{"formula": "HfWTe₈", "sg": "P422, #89", "case": "(100) slab, 19.8 Å thick layer", "xc": "GGA-PBE", "work function Φ [eV]": 4.8}
{"formula": "Janus PtSSe", "sg": "P3m1", "case": "sheet, 3 layers", "xc": "GGA-PBE", "remark": "doubtful", "work function Φ [eV]": 5.4}
{"formula": "TaTiSi₂", "sg": "Cmmm, #65", "case": "(100) slab, 7.1 Å thick layer", "xc": "GGA-PBE", "work function Φ [eV]": 4.1}
{"formula": "In", "sg": "Fm-3m", "case": "(111) surface, 10.7 Å film", "xc": "DFT-LDA", "work function Φ [eV]": 4.0, "experiment": "In (I4/mmm): work function = 4.2 eV"}
{"formula": "HfNb₃Ti₂C₆", "sg": "C2/m, #12", "case": "(100) slab, 13.3 Å thick layer", "xc": "DFT-LDA", "work function Φ [eV]": 4.2}
{"formula": "4H-Ag", "sg": "P63/mmc", "case": "(0001) surface, 12.1 Å film", "xc": "GGA-PBEsol", "work function Φ [eV]": 4.7, "experiment": "Ag (fcc polycrystalline, Fm-3m): work function = 4.4 eV (UPS)"}
{"formula": "LaBC", "sg": "I4mm, #107", "case": "(100) slab, 6.0 Å thick layer", "xc": "LDA+SOC", "work function Φ [eV]": 3.7}
{"formula": "Ag2CuSn", "sg": "P21/m", "case": "(010) surface, 9.1 Å film", "xc": "GGA-PBEsol", "work function Φ [eV]": 4.6}
{"formula": "rutile-type IrO₂", "case": "(100) slab, 4.5 Å thick layer", "xc": "GGA-PBEsol", "work function Φ [eV]": 6.0}
{"formula": "Hf₂SiSn", "sg": "P2₁/m, #11", "case": "(010) slab, 3.9 Å thick layer", "xc": "GGA-PBE", "work function Φ [eV]": 4.3}
{"formula": "Au", "case": "film with its surfaces parallel to the (001) planes, ~12 Å thick, outermost Au replaced by Nb", "xc": "r²SCAN", "work function Φ [eV]": 4.6}
{"formula": "RuGe₂", "case": "film with its surfaces parallel to the (111) planes, roughly 14 angstroms thick", "xc": "DFT-LDA", "work function Φ [eV]": 4.9}
{"formula": "Co", "sg": "Fd3̄m, #227", "case": "(001) slab, 6.0 Å thick layer", "xc": "GGA-PBE", "work function Φ [eV]": 4.3, "experiment": "Co (phase not stated): work function = 5 eV (typical literature value)"}
{"formula": "ω-Zr", "sg": "P6/mmm, #191", "case": "(0001) slab, 5.2 Å thick layer", "xc": "r²SCAN", "work function Φ [eV]": 3.7, "experiment": "Zr (P63/mmc): work function = 4 eV (approximate mid-value of reported values)"}
{"formula": "beta-brass (CuZn)", "sg": "Pm3̄m, #221", "case": "(110) slab, 8.4 Å thick layer", "xc": "GGA-PBE", "work function Φ [eV]": 4.5}
{"formula": "Mn₃Pt", "sg": "P6₃/mmc, #194", "case": "(0001) slab, 7.9 Å thick layer", "xc": "DFT-LDA", "remark": "doubtful", "work function Φ [eV]": 5.6}
{"formula": "CaMnSn", "sg": "P4/nmm", "case": "(100) surface, 4.4 Å film", "xc": "r²SCAN", "remark": "not the ground state", "work function Φ [eV]": 3.2}
{"formula": "PtTe₂", "sg": "P3̄m1, #164", "case": "(112̄0) slab, 6.1 Å thick layer", "xc": "GGA-PBEsol", "work function Φ [eV]": 5.0, "experiment": "PtTe2 (1T, P-3m1): work function = 4.65 eV (single crystal, (001) face, ultraviolet photoelectron spectroscopy)"}
{"formula": "rock-salt ScN", "sg": "Fm-3m", "case": "(110) surface, 4.7 Å film", "xc": "RPBE", "work function Φ [eV]": 3.1}
{"formula": "MoSeTe", "case": "substitutional Br impurity at the Te site (site 1 of 2) in a sheet, dopant: Br, 12.5%", "xc": "r²SCAN", "remark": "doubtful", "work function Φ [eV]": 5.0}
{"formula": "InAlN₂", "sg": "R3̄m, #166", "case": "(112̄0) slab, 6.2 Å thick layer", "xc": "r2SCAN+D4", "remark": "doubtful", "work function Φ [eV]": 4.7}
{"formula": "FeCoPd", "sg": "I4mm, #107", "case": "(110) slab, 3.9 Å thick layer", "xc": "GGA-PBEsol", "work function Φ [eV]": 4.8}
{"formula": "hcp Ni", "case": "(0001) slab, 16.1 Å thick layer", "xc": "GGA-PBEsol", "work function Φ [eV]": 5.2, "experiment": "Ni (Fm-3m): work function = 5.15 eV (clean metal electrode)"}
{"formula": "Ta2MoCN2", "sg": "Amm2", "case": "(010) surface, 13.6 Å film", "xc": "GGA-PBEsol", "work function Φ [eV]": 4.4}
{"formula": "AuCuSn₂", "case": "film with its surfaces parallel to the (010) planes, approximately 11 Å in thickness, {0001}-oriented with respect to the parent hexagonal axes", "xc": "GGA-PBE", "work function Φ [eV]": 4.4}
{"formula": "CrTiHfN₃", "sg": "Imm2, #44", "case": "(010) slab, 8.6 Å thick layer", "xc": "HSE03", "remark": "doubtful: this k-mesh is coarse for a metal", "work function Φ [eV]": 2.6}
{"formula": "L12 TaCo₃", "case": "(111) slab, 4.1 Å thick layer", "xc": "GGA-PBE", "work function Φ [eV]": 4.7}
{"formula": "NiGe", "sg": "Pmmn, #59", "case": "(010) slab, 10.1 Å thick layer", "xc": "r²SCAN", "work function Φ [eV]": 4.7}
{"formula": "CaGeSi", "sg": "R3m, #160", "case": "(112̄0) slab, 7.8 Å thick layer", "xc": "PBE+D3(BJ)", "work function Φ [eV]": 3.2}
{"formula": "MnCoB₄", "sg": "Pmm2, #25", "case": "(110) slab, 7.1 Å thick layer", "xc": "DFT-LDA", "work function Φ [eV]": 5.3}
{"formula": "Mn₃Ir", "case": "film with its surfaces parallel to the (0001) planes, ~8 Å thick, outermost Mn replaced by Al", "xc": "GGA-PBEsol", "work function Φ [eV]": 4.7}
{"formula": "Si₂CGe", "sg": "Pmn2₁, #31", "case": "(100) slab, 11.7 Å thick layer", "xc": "GGA-PBE", "remark": "doubtful", "work function Φ [eV]": 4.7}